Simulation summary

Compound, Space group, System, measured, Functional, Remark, Result
RbTlI2O6, Pm, on the lattice of KRbI2O6, -, SevenNet-l3i5 (machine-learned potential), without LO-TO splitting, top optical phonon 751 cm-1
rhombohedral Li1 O6 Sc2 Ta1, R3, biaxially strained by +2.25% in the (0001) plane, -, MACE-MPA-0 (machine-learned potential), -, lowest optical phonon at the zone centre (negative if imaginary) 125.8 cm⁻¹
tetragonal Ta5 W1, P4/mmm, -, -, DFT-HSE06, -, energy of formation -0.04 eV/atom
zincblende InBi, -, -, InBi (P4/nmm): volume 29.88 Å³/atom (diffraction), vdW-DF-cx, -, volume 38.8 Å³/atom
tetragonal Hf1 Ru3 Zr2, P4/mmm, uniaxial [001] strain of -4.5%, -, MACE-MPA-0 (machine-learned potential), -, volume 17.0 Å³/atom
monoclinic Mo5 Sc1, C2/m, -, -, r2SCAN+D3(BJ), -, density of states within about 0.2 eV of the Fermi level 0.643 states/eV per atom
cubic Ba2 In1 O6 Ru1, Fm-3m, biaxially strained by +1% in the (111) plane, -, B1WC, not the ground state, calculated band gap 2.07 eV
hexagonal Mg1 Ti5, P-6m2, -, -, DFT-r2SCAN, without LO-TO splitting, top optical phonon 275 cm-1
monoclinic Ga4 In2 S3 Se2 Te1, Cm, -, -, rVV10, -, bulk modulus 26 GPa
hexagonal C1 Hf1 N1 Nb1, P-6m2, -, -, DFT-PBEsol, without LO-TO splitting, top optical phonon 715 cm-1
orthorhombic ordered Sn0.4Si0.6, Imm2, 6 GPa, -, DFT-PBEsol, -, lowest optical phonon at the zone centre (negative if imaginary) 23.14 cm⁻¹
rhombohedral ordered CdS0.25Se0.5Te0.25, R3m, biaxially strained by -1% in the (10-10) plane, -, MACE-MPA-0 (machine-learned potential), -, volume 30.5 Å³/atom